crystal	space group	system	functional	average volume per atom [A^3/atom]	measured
Hf2PtNiSi4	Pm	+1.5% biaxial strain in the (001) plane	DFT-r2SCAN	15	-
cubic ScB<sub>12</sub>	-	at p = 6 GPa	DFT-PBEsol	8	ScB12 (Fm-3m) at ambient pressure: volume = 7.80 Å³/atom (diffraction)
PbBi2Te2Se2	P2/m	-3% uniaxial strain along [100]	GFN1-xTB (tight binding)	28	-
zinc-blende BeS	-	+0.75% (111) biaxial strain	DFT-PBEsol	14	-